According to r2SCAN, LiAg3 (P63/mmc) has a volume of 16.6 Å³/atom.
At the LDA level, indium phosphide (InP) shows a calculated widest gap near the Fermi level of 0.589 eV and a calculated gap between filled and empty levels of 0.589 eV. Experimentally, InP (F-43m) has a band gap of 1.35 eV (300 K).
According to PBE, In2Al5GaO12 (P1) has a mean distance from Al to its 4 nearest neighbours of 1.827 Å.
According to PBEsol, the point defect Ag_V in B2 MnV (site fraction 1/16) has a lattice constant a of 2.847 Å, a mean distance from the doped site to its 8 nearest neighbours of 2.571 Å and a change in volume per atom of 1.173 %.
According to PBEsol, the (11-20) surface of NaMoSO (R3m) (slab thickness = 7.6 Å) has a mean distance to the nearest neighbour of 2.133 Å, a distance between the film's outermost nuclei of 7.750 Å and a shortest distance between two atoms of 1.923 Å.
According to PBE+U, the (111) surface of cuprite (cuprous oxide) (slab thickness = 7.5 Å) has a surface energy of 0.85 J/m2.
At the RPBE level, the (110) surface of BC8 silicon (11.8-Å-thick slab passivated with hydrogen) (remark: doubtful: it includes the strain energy of another functional's geometry) shows a surface energy relative to the bulk and H2 molecules of 0.137 J/m².
At the PBE level, As substituting for S (site 1 of 3) in Hf2ZrS6 (P-3m1) (1 in 24) (remark: doubtful: the moment doesn't fit the electron count, so bands are partly filled on this k-mesh) shows a calculated widest gap near the Fermi level of 0.251 eV and a calculated gap between filled and empty levels of 0.000 eV.
According to PBEsol, the point defect Sb_Ge in a sheet of GeTiO3 (dopant: Sb, 25%) has a height between the outermost atoms of 4.141 Å and a change in area per atom of 0.519 %.
At the r2SCAN level, GaAlSbAs (R3m) shows a lattice constant a of 4.176 Å and a lattice constant c of 20.53 Å.
At the PBEsol level, the point defect Pb_Na in NaLiTaNbO6 (R3) (site fraction 1/4) (remark: doubtful: it includes the strain energy of another functional's geometry) shows a substitution energy of 2.92 eV.
According to PBE, LaSO (Cmce) has a volume of 19.6 Å³/atom. Experimentally, it has a volume of 19.43 Å³/atom (diffraction).
At the PBEsol level, the point defect Cl_Te in a sheet of HfTeS2 (dopant: Cl, 25%) (remark: doubtful) shows a work function of 5.14 eV.
At the PBE level, a (001) film of VB (about 9 Å thick) shows a lattice constant a of 3.054 Å, a lattice constant b of 8.050 Å, a mean distance to the nearest neighbour of 1.977 Å and a height between the outermost atoms of 7.320 Å.
At the PBE level, La2GaAl2As (Imm2) shows a density of states within about 0.4 eV of the Fermi level of 0.286 states/eV per atom.
At the PBE level, Pb substituting for In (next to 3 As and 1 P) in In2GaPAs2 (P3m1) (1 in 8) shows a substitution energy of 1.12 eV.
According to r2SCAN+D3(BJ), a sheet of W2MoReS8 (Pm) (2 layers) has a density of states within about 0.2 eV of the Fermi level of 0.362 states/eV per atom.
According to PBE, the neutral point defect V_Ga in In2AlGaO6 (R3) (supercell size: 40 atoms, reference: pure elements) has a formation energy of 8.42 eV.
According to MACE-MPA-0+D3(BJ) (machine-learned potential), an ultrathin sheet of In2TeSe (Cm) (layer count 1) has a cleavage energy of 0.29 J/m2.
At the PBE level, the (100) surface of SiGe (Pmma) (15.8-Å-thick slab passivated with hydrogen) shows a distance between the film's outermost nuclei other than H of 13.90 Å and a shortest distance between two atoms other than H of 2.363 Å.
According to LDA, TaNbRu6 (P4/mmm) has a density of states within about 0.4 eV of the Fermi level of 1.064 states/eV per atom.
At the PW91 level, the neutral point defect Li_i in Cu2InGaO4 (P-3m1) (supercell size: 32 atoms, reference: pure elements) (remark: doubtful: it includes the strain energy of another functional's geometry) shows a formation energy of -0.35 eV.
According to MACE-MPA-0 (machine-learned potential), Ge5Sn (I-4m2) has a formation energy of 0.03 eV/atom.
According to GFN1-xTB (tight binding), TiSnSi8C10 (Pm) has a bulk modulus of 196 GPa.
At the vdW-DF2 level, an ultrathin sheet of graphite (carbon) (P63/mmc) (layer count 4) shows a cleavage energy of 0.43 J/m2.
At the r2SCAN level, the (11-20) surface of MgCdSSe (P3m1) (12.5 Å film) shows an ionization energy of 6.49 eV.
At the PBE0@PBE level, the (001) surface of rock-salt KCl (Fm-3m) (12.4 Å film) shows a calculated band gap of 7.03 eV. In experiments on bulk KCl (NaCl type, Fm-3m), the band gap is 8.5 eV.
According to HSE06, the point defect In_Si (site 5 of 7) in SnSi7C8 (P3m1) (dopant: In, 14.3%) (remark: doubtful: the step to a band edge, which was taken from another method's bands, may not hold here) has a calculated gap between filled and empty levels of 0.000 eV.
At the SevenNet-l3i5 (machine-learned potential) level, a neutral Mn vacancy in MnBi2Te4 (R-3m) (28-atom cell, from the pure elements) (remark: doubtful: it includes the strain energy of another functional's geometry) shows a formation energy of -0.01 eV.
At the HSE06@PBE level, the (11-20) surface of MgGeN2 (P3m1) (8.0 Å film) shows a calculated smallest direct gap of 2.060 eV. Experimentally, MgGeN2 (Pna21) has a band gap of 4.28 eV (film, optical transmittance).
At the SevenNet-l3i5 (machine-learned potential) level, InGaSbP (R3m) shows a volume of 28.1 Å³/atom.
At the MACE-MPA-0 (machine-learned potential) level, the (110) surface of ZrTiSi4 (F222) (slab thickness = 8.6 Å) shows a surface energy of 1.98 J/m2.